Simulation summary

rhombohedral Bi₂Se₃ by HSE06 → calculated band gap 0.5 eV; vs measured: band gap = 0.3 eV (quintuple-layer structure, ARPES)
In2 N7 Sc4 Y1 (Cm), +1.2% strain applied along the [010] axis by LDA → calculated band gap 0.7 eV